Within LDA, MnSb₂F₁₂ (No. 2) is found to have a maximum atom-resolved spin moment of 4.420 Bohr magnetons. CaLaRu₂O₆ (No. 225) was studied in HSE06, where its maximum atom-resolved spin moment equals 0.889 Bohr magnetons. Within PBEsol, NaKNiF4 (I4mm) (+1.2% biaxial strain in the (001) plane) is found to have a maximum atom-resolved spin moment of 1.693 Bohr magnetons, an energy relative to the unstrained structure of 1.036 meV per atom and a mean in-plane stress σ_∥ (positive = tensile) of 1.393 GPa. Within WC, CoZnTe₂ (No. 115) is found to have a maximum atom-resolved spin moment of 1.756 Bohr magnetons. zincochromite (ZnCr₂O₄) (biaxially strained by -2.4% in the (001) plane) was studied in r2SCAN (remark: not the ground state), where its maximum atom-resolved spin moment equals 2.431 Bohr magnetons, its energy relative to the unstrained structure equals 10.38 meV per atom and its mean in-plane stress σ_∥ (positive = tensile) equals -6.813 GPa. VBrCl (No. 8) (+0.5% [100] uniaxial strain) was studied in optB88-vdW, where its maximum atom-resolved spin moment equals 2.731 Bohr magnetons. Within HSE06, CuFeCl₄ (No. 65) is found to have a maximum atom-resolved spin moment of 3.668 Bohr magnetons. Within PBE+U, Sr₂MnB₂O₆ (No. 14) is found to have a maximum atom-resolved spin moment of 4.620 Bohr magnetons. CrNbO4 (I-4m2) was studied in LDA+U, where its maximum atom-resolved spin moment equals 2.956 Bohr magnetons. double perovskite Ba2NiMoO6 (Fm-3m) was studied in LAK, where its maximum atom-resolved spin moment equals 1.711 Bohr magnetons. Experiment gives Ba2NiMoO6 (Fm-3m) an ordered moment of 2.04 μB (for Ni, by neutron diffraction, on a powder). Ni₃Cu₄ (No. 12) (+1.5% [010] uniaxial strain) was studied in PBE, where its maximum atom-resolved spin moment equals 0.178 Bohr magnetons. MnAsO₄F (No. 62) was studied in PBE+U, where its maximum atom-resolved spin moment equals 3.210 Bohr magnetons. Within PBE, β-Fe₂PO₅ is found to have a maximum atom-resolved spin moment of 3.556 Bohr magnetons. Experiment gives Fe2PO5 (Pnma) an ordered moment of 4.22 μB (for Fe, the larger of two iron sites, at 12.1 K). Within PBEsol, Cr2O3 (R-3c) (remark: doubtful) is found to have a maximum atom-resolved spin moment of 2.413 Bohr magnetons. Experiment gives it an ordered moment of 2.8 μB (corundum, for Cr, neutron diffraction). Within TPSS, GdB3O6 (C2/c) is found to have a maximum atom-resolved spin moment of 6.710 Bohr magnetons. CdMnS₂ (No. 8) was studied in AM05, where its maximum atom-resolved spin moment equals 4.197 Bohr magnetons.